Calculated properties

[DFT-PBEsol] Cd2Hg3Te5 in R3m: theoretical band gap Eg = 0.00 eV
[MS-PBEl] Ta4AuC2As in P-6m2 (remark: doubtful: it includes the strain energy of another functional's geometry): formation enthalpy = -0.51 eV atom⁻¹
[DFT (LDA)] HfTe in P4/nmm, +2.4% isotropic strain within the (001) plane: electronic density of states near the Fermi level (within about 0.2 eV) = 0.478 states/eV per atom, average Fermi velocity = 3.080 10⁵ m/s, strain energy per atom = 16.36 meV/atom, average in-plane stress (σxx + σyy)/2 (tensile > 0) = 4.710 GPa
[DFT-PBEsol] In5AuAlN7 in R3m, on the lattice of In5GaAlN7: theoretical band gap Eg = 0.00 eV
[optPBE-vdW] YMnFeSi2 in F222, ordered F222 structure (remark: doubtful: it includes the strain energy of another functional's geometry): energy relative to the ordered I-4m2 structure = 13.61 meV/atom
[GFN1-xTB (tight binding)] B6NP5 in Pmm2: me* = 0.97 m_0
[DFT (r2SCAN)] α-quartz germania in P3_121, uniaxial strain ε = +1.5% along [1-100]: cell volume per atom = 13.7 Å³/atom [lab value: unstrained GeO2 (P3221): volume 13.53 Å³/atom (diffraction)]
[GW (G₀W₀@r2SCAN)] Cs2NiTeO6 in P-3m1, at 12 GPa: theoretical band gap Eg = 3.91 eV
[GFN1-xTB (tight binding)] Mo15Sn2Se19 in R-3c, -3% isotropic strain within the (0001) plane: strain energy per atom = 9.289 meV/atom, average in-plane stress (σxx + σyy)/2 (tensile > 0) = -2.317 GPa
[DFT-PBEsol] Mn2Co4AlSi in R-3m: wavenumber of the lowest-lying optical phonon at the Brillouin zone centre (negative if imaginary) = 158.6 cm⁻¹
[DFT (r2SCAN)] Hg3ZnS4 in Amm2, ordered Ima2 structure: cell volume per atom = 24.4 Å³/atom
[r2SCAN50] C10H12O8 in P-1, at 4 GPa: theoretical band gap Eg = 7.65 eV